r2SCAN run on Hf2GaN (No. 160), at 2.5 GPa finished: dilatation ΔV/V = -1.454 %
r2SCAN run on CoMnO3 (No. 148) finished: softest optical mode frequency at q = 0 (negative if unstable) = 168.7 cm-1
PBEsol run on Hf2Sn (No. 140) finished: C33 = 239.4 GPa, C44 = 75.86 GPa, Poisson's ratio (Hill) = 0.273, longitudinal sound velocity v_l (polycrystalline) = 4.155 km/s, speed of sound (shear waves, polycrystal) = 2.321 km/s, Debye temperature from elastic wave velocities = 276.3 K
PBEsol run on TiMnRhPb (No. 216) finished: average volume per atom = 15.1 Å^3/atom
r²SCAN+rVV10 run on GeClI (No. 62), on the lattice of SnClI finished: softest optical mode frequency at q = 0 (negative if unstable) = 22.18 cm-1
AM05+U run on Cs2SrZnBr6 (Fm-3m) finished: Poisson's ratio (Hill) = 0.311, longitudinal sound velocity v_l (polycrystalline) = 2.878 km/s, speed of sound (shear waves, polycrystal) = 1.508 km/s, Debye temperature from elastic wave velocities = 153.9 K
PBEsol run on Mo2Co2PtNi (No. 123), on the lattice of Fe2Co2PtNi (remark: without LO-TO splitting) finished: highest phonon wavenumber at q = 0 (without LO–TO splitting) = 308 cm-1
HSE06 run on TiZr3Nb2N6 (P-6m2) finished: average DOS within approximately ±0.4 eV of the Fermi level = 0.303 states/eV per atom
MACE-MPA-0 (machine-learned potential) run on MgYLu2O (No. 123) finished: ΔE_f = -1.25 eV per atom
PBEsol run on CaLaAgS3 (No. 11) finished: average volume per atom = 22.6 Å^3/atom
HSE06 run on SrAgIn2Ge (No. 107) finished: average volume per atom = 25.1 Å^3/atom
r²SCAN+rVV10 run on Pb2Ge2SeTe3 (R-3m) finished: average volume per atom = 28.8 Å^3/atom
optB88-vdW run on InScGe2O7 (No. 5) finished: calculated energy gap = 2.98 eV
TM run on ZrNiSi (No. 139) finished: average DOS within approximately ±0.2 eV of the Fermi level = 0.690 states/eV per atom
r²SCAN+D3(BJ)-ATM run on TiBrCl2 (No. 1) finished: ΔE_f = -1.85 eV per atom
AM05 run on NaAuSrSe2 (No. 13) finished: directional harmonic mean hole mass ⟨1/m_h*⟩⁻¹ = 0.639 mₑ
PBEsol run on LuZr3Al8 (No. 156) finished: intrinsic resistivity at 300 K = 33.8 μΩ·cm
r²SCAN+D3(BJ)+SOC run on Y3LiCu2 (No. 123) finished: ΔE_f = -0.12 eV per atom
HSE06 run on Ba2Cu3S5 (No. 65), +3% biaxial strain in the (001) plane, other dimensions held finished: average DOS within approximately ±0.2 eV of the Fermi level = 0.222 states/eV per atom, ΔE vs. the undeformed cell = 19.24 meV atom⁻¹, ⟨σ_∥⟩ (tension positive) = 3.897 GPa
r2SCAN run on Ag2HgSnS2Se2 (No. 42), +1.2% biaxial strain in the (001) plane finished: lattice parameter along the a axis = 8.326 Å, lattice constant b = 8.558 Å, lattice constant c = 11.92 Å, ρ_calc = 5.919 g cm⁻³, average nearest-neighbor distance = 2.516 Å, shortest Hg nearest-neighbour distance = 2.633 Å
PBEsol run on HfCr5Ga2 (No. 115) (remark: without LO-TO splitting) finished: highest phonon wavenumber at q = 0 (without LO–TO splitting) = 346 cm-1
HISS run on 1T-TiTe2 (P-3m1), +3% shear strain between [1-100] and [11-20] finished: calculated energy gap = 0.00 eV; vs measured: unstrained TiTe2 (P-3m1): band gap 0 eV (metallic, no gap)
WC run on Y3Sb2Se (No. 164) finished: ΔE_f = -1.48 eV per atom
r2SCAN run on Ni2Zn2Ge (No. 164) finished: ρ_calc = 7.927 g cm⁻³, average nearest-neighbor distance = 2.411 Å, lattice parameter along the a axis = 3.946 Å, lattice constant c = 4.984 Å, average of the 11 shortest interatomic distances from the Ni site = 2.517 Å